Simulation summary

Compound, Space group, System, Method, Remark, Result, measured
Fe5O8 (iron oxide), C2/m, "(100) facet, 9.5 Å thin film", LDA+U, -, magnetic moment per atom 1.8 μ_B/atom, -
SrCo2Al9, P6/mmm, "Ni substituting for Co, 1 in 4", r²SCAN, -, D(E) averaged from about 0.4 eV below to about 0.4 eV above EF 0.197 states/eV per atom, -
Y2ScZr3N6 (yttrium scandium zirconium nitride), C2/m, -, r²SCAN, -, shortest interatomic distance 2.260 angstrom, -
Au-Ag-In compound Au3Ag2In, P2/m, -, r²SCAN, -, volume 18 Å^3/atom, -
ordered Ba0.5Ca0.5TiO3, Pmm2, -, HSE06, -, hole eff. mass (directional harmonic avg.) 1.203 m_0, -
VNi2Zn, P4/mmm, "neutral O interstitial, 32-atom cell, from the pure elements", r²SCAN, -, formation energy -0.2 eV, -
Ti-Ir-Au compound Ti4IrAu, P4/mmm, -, HSE06, doubtful: it includes the strain energy of another functional's geometry, heat of formation -0.6 eV atom⁻¹, -
Cu-In-Sn compound Cu6InSn, P-6m2, "(11-20) facet, 13.6 Å thin film", r²SCAN, -, surface energy 1.1 J/m², -
LaCoPdSb2, P4/nmm, -, GGA-PBEsol, without LO-TO splitting, highest-frequency Γ mode without LO–TO splitting 265 1/cm, -
6R-TaS2, -, "platinum on the tantalum site (site 1 of 2), 1 in every 8 substituted", LDA, -, D(E) averaged from about 0.4 eV below to about 0.4 eV above EF 0.529 states/eV per atom, -
ordered W0.75Mo0.25Si2, Cmmm, -, LAK, -, D(E) averaged from about 0.4 eV below to about 0.4 eV above EF 0.094 states/eV per atom, -
Sb3Te2, C2/m, -, r²SCAN, -, lattice parameter along the a axis 7.491 angstrom; unit cell dimension b 4.297 angstrom; cell length c 10.57 angstrom; D_calc 6.387 g/cc; mean NN distance 3.003 angstrom; mean bond length at the Te site for 6-fold coordination 3.284 angstrom, -
Ca-Pd-Zn compound Ca2Pd3Zn, R-3m, "neutral zinc monovacancy, 24-atom cell, μi = μi(pure element)", GGA-PBEsol, -, formation energy 1.9 eV, -
9R Cu, -, -, r²SCAN+D3(BJ), -, volume 11 Å^3/atom, Cu (Fm-3m): volume = 11.58 Å³/atom (diffraction)
V4InAlC2, P-6m2, "(11-20) surface, 7.3 Å film", r²SCAN+D3(BJ)-ATM, -, D(E) averaged from about 0.2 eV below to about 0.2 eV above EF 0.667 states/eV per atom, -
ordered Ba0.5Sr0.5Te, R3m, -, r²SCAN+D4, -, hole eff. mass (directional harmonic avg.) 0.407 m_0, -
MoOI3Cl, Cm, -, PBEsol+DMFT, -, largest paramagnetic-state d-shell local moment at long times 0.161 μB; maximum instantaneous local moment of a d shell 1.740 μB; effective mass enhancement 1.101, -
LiLa2SbO6, P21/c, "(010) facet, 11.5 Å thin film", optPBE-vdW, -, calculated band gap 2.5 eV, -
Fe-Co compound Fe3Co5, R-3m, "neutral cobalt monovacancy (next to 8 Co), 32-atom host supercell", PBEsol+DMFT, -, largest paramagnetic-state d-shell local moment at long times 2.440 μB; maximum instantaneous local moment of a d shell 2.697 μB, -
LiAgC2 (lithium silver carbide), P-6m2, "(11-20) facet, 3.8 Å thin film", HLE16, -, calculated min. direct gap 4.457 eV, -
MoRuAl, I4mm, "Zn substituting for Al, 1 in 9", GAM, -, D(E) averaged from about 0.4 eV below to about 0.4 eV above EF 0.536 states/eV per atom, -
CsKCdPbO4, P2/m, -, DD-r²SCANH, -, calculated band gap 2.6 eV, -
Hf-Ir-Co compound Hf2IrCo2, -, "(100) surface slab, film thickness ~10 Å, plane indexed on the ordered lattice, Ru replacing the outermost Co atoms", HSEsol, -, calculated band gap 0.0 eV, -
Ti3InO (titanium indium oxide), Cmcm, "neutral titanium monovacancy (14-fold site), 30-atom host supercell", GGA-PBEsol, -, D(E) averaged from about 0.4 eV below to about 0.4 eV above EF 0.732 states/eV per atom, -
rocksalt KH, -, "neutral hydrogen monovacancy, K-rich limit, 32-atom supercell", r²SCAN, -, formation energy 0.5 eV, -
KFeTi2O6 (potassium iron titanium oxide), C2/c, "nitrogen on the oxygen site (site 3 of 3), 1 in every 24 substituted", r²SCAN, not the ground state, calculated max. energy gap near EF 0.897 eV; calculated occupied-unoccupied gap 0.897 eV, -
WSnS2Se2, Cm, "two-dimensional structure, 3 monolayers", r²SCAN+rVV10, -, D(E) averaged from about 0.2 eV below to about 0.2 eV above EF 0.305 states/eV per atom, -
orthorhombic perovskite ScAlO3, -, "sulfur on the oxygen site (site 2 of 2), 1 in every 24 substituted", LDA, doubtful: it includes the strain energy of another functional's geometry, energy of substitution 5.8 eV, -
Be2Y2SiO7, P-421m, "(100) surface, 10.9 Å film", HSE06, -, calculated band gap 5.6 eV, -
Y2Ir4CuP3 (yttrium iridium copper phosphide), P-4m2, "neutral yttrium monovacancy, 40-atom cell, μi = μi(pure element)", PET-MAD-S 1.6 (machine-learned potential), -, formation energy 4.5 eV, -
Mg2Sn2GeO8, C2, -, r²SCAN, -, volume 12 Å^3/atom, -
Ru3RhPt2, P3m1, -, HSE06, -, calculated band gap 0.0 eV, -